Measurements on CoCuO2 (R-3m) find a volume of 10.05 Å³/atom (diffraction). GGA-PBE gives delafossite CoCuO$_{2}$ in R$\bar{3}$m, No. 166 a volume of 10.1 Å³/atom. r2SCANh predicts that SrCuSeF in P4/nmm has a magnetic moment of 0.00 μB/atom. r²SCAN gives tetragonal Ti$_{3}$ZrBa$_{4}$O$_{12}$ in P4mm, No. 99 a volume of 13.5 Å³/atom. r2SCAN+U predicts that cubic Fe$_{5}$MgO$_{8}$ in F$\bar{4}$3m, No. 216 has a calculated least direct gap of 1.80 eV.